Formula  Symmetry  Case  Method  Remark  Result  experiment
monoclinic Ru2CoNiSi8  Cm, monoclinic  -  PET-OMat-S (machine-learned potential)  without LO-TO splitting  highest zone-center phonon 398 cm-1  -
monoclinic Sr2IrMnO6  P21/c, monoclinic  -  PBE+U  -  formation energy -2.29 eV/atom  -
BiSbSe3  -  nanosheet, εxx = +2%, other strain components zero, x ∥ shortest lattice vector  DFT-PBE  -  energy relative to the unstrained cell 2.320 meV/atom; uniaxial stress, positive in tension 1.276 N/m  -
In3GaSe2S2  P3m1  -3% biaxial strain in the (0001) plane  PET-MAD-S 1.6+D3(BJ) (machine-learned potential)  -  volume 25.4 Å³/atom  -
tetragonal Ta4VC5  I4/mmm, tetragonal  uniaxial strain ∥ [100]: +2%  PET-OMAD-S (machine-learned potential)  -  volume 10.7 Å³/atom  -
orthorhombic ordered Hf0.75Ti0.25O2  Pmm2, orthorhombic  -  DFT (LDA)  -  hole mass (harmonic mean over directions) 1.673 m_e  -
monoclinic TaWMo2  P2/m, monoclinic  (001)-plane biaxial strain: +1%  DFT-PBE  -  volume 16.6 Å³/atom  -
orthorhombic YSc6InN8  Pmm2, orthorhombic  -  MACE-MPA-0 (machine-learned potential)  without LO-TO splitting  highest zone-center phonon 599 cm-1  -
trigonal ordered Ge0.125Si0.875  P3m1, trigonal  -  DFT-HSE06  -  calculated smallest direct gap 1.544 eV  -
Pd2AlSi2  P-3m1  -  PW91  -  formation energy -0.34 eV/atom  -
tetragonal V3PdZn8  P4/mmm, tetragonal  -  MACE-MPA-0 (machine-learned potential)  not the ground state  lowest optical phonon at the zone centre (negative if imaginary) 81.29 cm⁻¹  -
Cs2AuInBr6  I4/mmm  on the lattice of Cs2AgInBr6  DFT-PBE  -  lowest optical phonon at the zone centre (negative if imaginary) 11.04 cm⁻¹  -
monoclinic In5GaAl2N6Sb2  Pm, monoclinic  -  DFT-r2SCAN  -  volume 17.2 Å³/atom  -
alpha-Sr2VO4  -  (110)-plane biaxial strain: +0.75%  PET-OMat-S (machine-learned potential)  -  volume 14.0 Å³/atom  unstrained Sr2VO4 (I4/mmm): volume 13.22 Å³/atom (diffraction)
monoclinic VNb2TaO8  Pm, monoclinic  -  WC  doubtful: it includes the strain energy of another functional's geometry  formation energy -2.71 eV/atom  -
monoclinic Sb3Ga3P2As4  Cm, monoclinic  -  DFT-PBE  -  calculated band gap 0.00 eV  -